crystal & symmetry & case & method & remark & result & experimental value \\
\hline
Ti$_2$ZrC & No. 194 & - & PBEsol+DMFT & - & largest lasting moment of a d shell in the paramagnet 0.076 μB; largest instantaneous moment of a d shell 1.554 μB; mass enhancement of the quasiparticles 1.083 & - \\
ScAl$_2$CNO & No. 166 & -3% uniaxial strain along [11-20] & SevenNet-l3i5+D3(BJ) (machine-learned potential) & without LO-TO splitting & highest zone-center phonon frequency 762 cm-1 & - \\
SiTeS & No. 24 & - & LMBJ & - & mean electron effective mass 0.55 m_e & - \\
ordered MgAl$_{0.5}$Ga$_{1.5}$O$_4$ & No. 166 & +4.5% shear strain between [11-20] and [1-100] & AM05 & - & energy relative to the unstrained cell 6.126 meV/atom; shear stress 4.248 GPa & - \\
NbPtCu4 & F-43m & - & r²SCAN & without LO-TO splitting & highest zone-center phonon frequency 380 cm-1 & - \\
PdGa2S4 & C2/m & on the lattice of FeGa2S4 & r²SCAN+rVV10 & - & density of states within about 0.2 eV of the Fermi level 0.568 states/eV per atom & - \\
TaPtNi2 & I4/mmm & - & MACE-MPA-0 (machine-learned potential) & - & volume 13.7 Å³/atom & - \\
Zr4Ni4AlGaSb2 & I-4 & - & PET-OMat-S (machine-learned potential) & - & shear modulus (Hill average) 71.62 GPa; Young's modulus (Hill average) 179.6 GPa; highest zone-centre vibration of the computed cell 308.3 cm⁻¹; energy of mixing from Zr2Ni2GaSb and Zr2Ni2AlSb in the I-42d structure 0.282 meV/atom; Poisson's ratio (Hill average) 0.254; longitudinal speed of sound in a polycrystal 5.529 km/s & - \\
AlSbO$_4$ & No. 14 & - & B1WC & - & calculated band gap 3.50 eV & - \\
B$_2$PAs & No. 115 & - & r²SCAN+D3(BJ)-ATM & - & lowest optical phonon at the zone centre (negative if imaginary) 260.6 cm⁻¹; mean electronic relative permittivity 9.062; long-wavelength refractive index (mean over directions) 3.010 & - \\
BaCuSeF & No. 129 & - & PET-MAD-S 1.6 (machine-learned potential) & - & formation energy -2.28 eV/atom & - \\
Cs$_2$SrF$_4$ & No. 139 & -0.5% biaxial strain in the (001) plane & GGA-PBEsol & - & energy relative to the unstrained cell 0.264 meV/atom; mean in-plane stress, positive in tension -0.366 GPa & - \\
ordered CdS$_{0.75}$Se$_{0.25}$ & No. 139 & +2% uniaxial strain along [100] & HSE & - & volume 21.1 Å³/atom & - \\
SrLaAu$_2$Ga$_2$ & No. 164 & - & LDA+U & - & density of states within about 0.2 eV of the Fermi level 0.829 states/eV per atom & - \\
MgZnSSe & R3m & at 1 GPa & r²SCAN & without LO-TO splitting & highest zone-center phonon frequency 395 cm-1 & - \\
ordered Sr$_{0.5}$Ca$_{0.5}$Al$_2$O$_4$ & No. 216 & - & r²SCAN & - & hole mass (harmonic mean over directions) 2.455 m_e & - \\
LuRuIrGa2 & I-4m2 & - & r²SCAN & - & density 11.58 g/cm³; mean distance to the nearest neighbour 2.581 Å; lattice constant a 4.310 Å; lattice constant c 9.379 Å; mean distance from the Lu site to its 18 nearest neighbours 3.260 Å & - \\
SrMoF6 & P312 & +1.6% biaxial strain in the (11-20) plane, other dimensions held & AM05 & - & largest spin moment on one atom 1.637 μB; energy relative to the unstrained cell 2.264 meV/atom; mean in-plane stress, positive in tension 1.354 GPa & - \\
Ag$_2$CuSbTe$_4$ & No. 121 & - & GGA-PBEsol & - & density of states within about 0.2 eV of the Fermi level 0.447 states/eV per atom; shear modulus (Hill average) 10.95 GPa; Young's modulus (Hill average) 30.65 GPa; elastic constant C11 61.63 GPa; elastic constant C12 44.67 GPa; elastic constant C13 45.92 GPa & - \\
In$_3$Ga$_2$Al$_2$Sb$_7$ & No. 160 & - & HSE & - & calculated band gap 0.40 eV & - \\
ZrMo$_2$O$_8$ & No. 12 & - & r²SCAN+rVV10 & - & volume 14.3 Å³/atom & ZrMo2O8 (C2/c): volume 13.00 Å³/atom (diffraction) \\
W$_5$Nb$_3$ & No. 6 & - & r²SCAN & - & mean distance from the Nb site to its first shell of neighbours 2.950 Å & - \\
TiHg & No. 123 & - & optB86b-vdW & - & net magnetic moment 0.27 μB/atom & - \\
Y$_4$Te$_3$S$_4$ & No. 12 & - & r²SCAN & - & lattice constant a 6.746 Å; lattice constant b 13.88 Å; lattice constant c 6.736 Å; density 4.685 g/cm³; mean distance to the nearest neighbour 2.752 Å; β of the conventional cell 103.1 ° & - \\
B2NP & R3m & - & SOGGA & - & formation energy -0.41 eV/atom & - \\
TiWB & Cmcm & - & TM & - & density of states within about 0.2 eV of the Fermi level 0.496 states/eV per atom & - \\
AgZn$_2$GaSe$_4$ & No. 121 & -1.2% uniaxial strain along [110] & r²SCAN & - & lowest optical phonon at the zone centre (negative if imaginary) 45.62 cm⁻¹ & - \\
ordered HgS$_{0.6}$Te$_{0.4}$ & No. 119 & - & DFT-LDA & - & volume 28.2 Å³/atom & - \\
Ga$_6$AlSb$_7$ & No. 160 & - & GGA-PBEsol & without LO-TO splitting & highest zone-center phonon frequency 321 cm-1 & - \\
Cd2Hg2S3Se & Pmm2 & - & GGA-PBEsol & - & lowest optical phonon at the zone centre (negative if imaginary) 24.79 cm⁻¹; mean lattice thermal conductivity at 300 K 1.616 W/(m K); mean lattice thermal conductivity at 300 K with a single isotope of each element 1.630 W/(m K) & - \\
In$_4$Al$_3$As$_2$Sb$_5$ & No. 160 & +1% uniaxial strain along [0001] & GGA-PBEsol & without LO-TO splitting & highest zone-center phonon frequency 339 cm-1 & - \\
L12 TiCo3 & Pm-3m & +0.75% biaxial strain in the (001) plane & LDA (VWN) & - & net magnetic moment 0.00 μB/atom & - \\